Computed values

At the PET-MAD-S 1.6 (machine-learned potential) level, Ba2AgCu (space group P4/mmm) shows a volume of 32 Å³ per atom. At the r2SCAN+SOC level, PtPd2In3 (space group P4/mmm, no. 123) shows a density of states within about 0.2 eV of the Fermi level of 0.337 states/eV per atom. According to MACE-MPA-0 (machine-learned potential), In3Al2N2As3 (space group R3m, no. 160) has a shear modulus (Hill average) of 27.54 GPa, a Young's modulus (Hill average) of 73.70 GPa, an elastic constant C11 of 117.9 GPa, an elastic constant C12 of 54.60 GPa, an elastic constant C13 of 50.43 GPa and an elastic constant C33 of 135.9 GPa. According to DFT-PBEsol, BaAg2HfSe3S (space group P1, no. 1) has a lowest optical phonon at the zone centre (negative if imaginary) of 34.29 cm⁻¹, a mean electronic relative permittivity of 7.699 and a long-wavelength refractive index (mean over directions) of 2.775. At the TASK level, InAlSe2 (space group Pnma) shows a computed smallest direct gap of 2.108 eV. At the TPSSh level, B2NP (space group P-4m2, no. 115) shows a computed band gap of 1.1 eV. According to PET-OMat-S (machine-learned potential), MgRuNi2C (space group P4/mmm, no. 123) has a volume of 12 Å³ per atom. According to DFT (r2SCAN), ordered AlP0.8As0.2 (space group I-4, no. 82) (pressure: 1 GPa) has a lowest optical phonon at the zone centre (negative if imaginary) of 148.2 cm⁻¹, a mean lattice thermal conductivity at 300 K of 50.22 W/(m K), a lattice thermal conductivity across the c axis at 300 K of 50.15 W/(m K), a lattice thermal conductivity along the c axis at 300 K of 50.34 W/(m K) and a mean lattice thermal conductivity at 300 K with a single isotope of each element of 50.22 W/(m K). At the DFT-PBEsol level, Sc3Ni2Zn (space group P4/mmm, no. 123) shows a density of states within about 0.2 eV of the Fermi level of 0.677 states/eV per atom. At the DFT-PBEsol level, Nb6WZn (space group I4/mmm, no. 139) shows a bulk modulus of 189 GPa. According to RS-DDH, CsAlSe2 (space group Ama2, no. 40) has a computed band gap of 4.7 eV. At the DFT-PBEsol level, NaLaSe2 (space group R-3m, no. 166) (remark: without LO-TO splitting) shows a highest zone-center phonon of 177 cm⁻¹. At the r2SCAN+SOC level, ReRh2 (space group Immm, no. 71) shows a volume of 14 Å³ per atom. At the DFT-PBEsol level, ZnHg3TeSe3 (space group Cm, no. 8) shows a volume of 28 Å³ per atom. According to MACE-MPA-0 (machine-learned potential), Ti3MoC2N2 (space group Cmmm, no. 65) has a formation energy of -1.1 eV per atom. According to DFT-PBEsol, Na2AgTlCl6 (space group R3, no. 146) has a computed band gap of 0.6 eV. According to r2SCAN+SOC, InGa2AlN2As2 (space group Pm, no. 6) has a volume of 17 Å³ per atom. According to PET-OMat-S (machine-learned potential), MgCN2 (space group Pnma, no. 62) has a formation energy of -0.7 eV per atom. In the lab, MgCN2 (R-3m) shows a formation enthalpy of -60.3 kcal/mol, or -0.654 eV/atom (298 K). At the DFT (r2SCAN) level, Mg2Nb2Ti (space group I4/mmm, no. 139) shows a density of states within about 0.2 eV of the Fermi level of 0.872 states/eV per atom. According to DFT (r2SCAN), BaIrGe (space group P4/nmm, no. 129) has a volume of 30 Å³ per atom. At the DFT-PBEsol level, ordered In0.8Al0.2P (space group Imm2, no. 44) shows a volume of 24 Å³ per atom. At the PET-OMAD-S (machine-learned potential) level, In3AuBi4 (space group I-42m, no. 121) shows a formation energy of 0.2 eV per atom. At the DFT (LDA) level, ZrCl4 (space group I-42m, no. 121) (pressure: 2 GPa) shows a lowest optical phonon at the zone centre (negative if imaginary) of 82.29 cm⁻¹. At the DFT-PBEsol level, PbZnSSe (space group P3m1, no. 156) shows an elastic Debye temperature of 214.1 K. At the rVV10 level, GaB2Sb3 (space group Imm2, no. 44) shows a volume of 22 Å³ per atom. According to DFT (r2SCAN), hexagonal delafossite ScCuO2 (under uniaxial strain of -1% in the [1-100] direction) has a volume of 13 Å³ per atom. When unstrained ScCuO2 (P63/mmc) is measured, the volume is 12.78 Å³/atom (200 K, diffraction). According to MS-PBEl, BeHg3Te4 (space group I-42m, no. 121) has a volume of 32 Å³ per atom. At the M11-L level, Hf2TaSe4Te2 (space group C2/m, no. 12) (remark: doubtful) shows a density of states within about 0.2 eV of the Fermi level of 0.424 states/eV per atom. According to DFT (r2SCAN), Pd2AuSn2 (space group C2/m, no. 12) has a density of states within about 0.4 eV of the Fermi level of 0.294 states/eV per atom. At the HISS level, Hf2CN (space group Pmmn) shows a computed band gap of 0.0 eV. According to G0W0+BSE, SnSiO4 (space group Cmmm) (at 10 GPa) has a refractive index at 589 nm with excitons of 1.847. According to DFT (LDA), CaPtAl (space group P4/nmm, no. 129) has a volume of 20 Å³ per atom. Experimentally, CaPtAl (Pnma) has a volume of 19.82 Å³/atom (293 K, diffraction).